Computed values

Formula & Space group & System & Theory & Remark & Volume [Å3/atom] & experiment \\
\hline
Ba$_{2}$PtCu & Amm2 & - & HSE06 & - & 31.6 & - \\
Ga3AlN2As2 & Pm & - & r²SCAN & - & 16.2 & - \\
Sr$_{2}$CuF$_{6}$ & Cmce & +0.5% uniaxial deformation along [100] & PBEsol & - & 14.8 & unstrained Sr2CuF6 (Cmce): volume = 14.88 Å³/atom (diffraction) \\
MnAgCu$_{2}$ & R$\bar{3}$m & at 5 gigapascals & r²SCAN & - & 13.4 & - \\
Ti$_{2}$NbCu$_{12}$ & I4/m & at 10 gigapascals & r²SCAN & - & 11.8 & - \\
IrNi5 & P-62m & at 16 GPa & HSEsol & doubtful: the cell isn't fully relaxed & 10.6 & - \\
SrEu3Mg4 & P4/mmm & - & PET-OMat-S (machine-learned potential) & - & 33.1 & - \\
Ni$_{8}$AuPdSn$_{2}$ & P3m1 & - & MACE-MPA-0 (machine-learned potential) & - & 13.4 & - \\
GeS & Amm2 & - & r2SCAN+rVV10 & - & 21.2 & GeS (Pnma): volume = 20.48 Å³/atom (diffraction) \\
LaBi & Pm$\bar{3}$m & - & MACE-MPA-0 (machine-learned potential) & - & 33.8 & - \\
C4H8N3O4P & P1 & at 4.5 GPa & rVV10 & - & 8.0 & C4H8N3O4P (P1) at ambient pressure: volume = 9.61 Å³/atom (293 K, diffraction) \\
MgBeZn2S4 & I-42m & - & PET-OMat-S (machine-learned potential) & - & 19.2 & - \\
Xe & Fm$\bar{3}$m & - & HSE06+D3 & - & 71.9 & - \\
In$_{5}$SnAsP$_{2}$Te & P1 & - & MACE-MPA-0 (machine-learned potential) & - & 30.7 & - \\
alpha-Y$_{2}$Si$_{2}$O$_{7}$ & - & +1% uniaxial deformation along [001] & PBEsol & - & 11.9 & unstrained Y2Si2O7 (P-1): volume = 11.89 Å³/atom (diffraction) \\
AgRbK$_{2}$Cl$_{4}$ & P2/m & - & PBEsol & - & 29.5 & - \\
luzonite (Cu$_{3}$AsS$_{4}$) & - & biaxially strained by +1.2% in the (100) plane & PBEsol & - & 18.0 & unstrained Cu3AsS4 (Pmn21): volume = 18.27 Å³/atom (diffraction) \\
Co & P4$_{1}$32 & - & MACE-MPA-0 (machine-learned potential) & - & 11.1 & Co (Fm-3m): volume = 11.13 Å³/atom (291 K, diffraction) \\
FeCo7 & Fm-3m & +2% biaxial strain in the (001) plane & CHGNet 0.3.0 (machine-learned potential) & - & 11.0 & - \\
Sc$_{2}$RePt$_{3}$Si$_{4}$ & P$\bar{4}$m2 & - & r²SCAN & - & 16.4 & - \\
O & P41212 & at 6 GPa & PET-OMat-S+D3(BJ) (machine-learned potential) & - & 12.7 & - \\
La$_{3}$Ru$_{2}$Pb$_{3}$ & C2/m & - & HSE06 & - & 26.8 & - \\
YAlCl$_{6}$ & C2 & - & rev-vdW-DF2 & - & 25.7 & - \\
Ca$_{2}$GdIn$_{9}$ & I4/mmm & - & r²SCAN & - & 25.3 & - \\
kesterite-type Cu$_{2}$ZnSnS$_{4}$ & - & at 4 gigapascals & HSE06 & - & 19.2 & Cu2ZnSnS4 (I-4) at ambient pressure: volume = 20.02 Å³/atom (293 K, diffraction) \\
Ti2V2C3 & R3m & +1% biaxial strain in the (0001) plane & PBEsol & - & 10.5 & - \\
Y2Fe2In & Cmmm & +1.6% biaxial strain in the (010) plane & PBEsol & - & 20.4 & - \\
ZrPdSi & Pnma & at 2 gigapascals & r²SCAN & - & 16.2 & - \\
WPo$_{3}$Se$_{8}$ & R$\bar{3}$m & - & r2SCAN+rVV10 & - & 28.7 & - \\
Hg$_{4}$SSe$_{2}$Te & Pmm2 & - & PET-OMAD-S (machine-learned potential) & - & 29.3 & - \\
Cs$_{3}$CrO$_{8}$ & I$\bar{4}$2m & - & PBEsol & - & 17.7 & - \\
La$_{3}$Rh$_{4}$Sn$_{4}$ & Immm & - & BEEF-vdW & - & 24.4 & - \\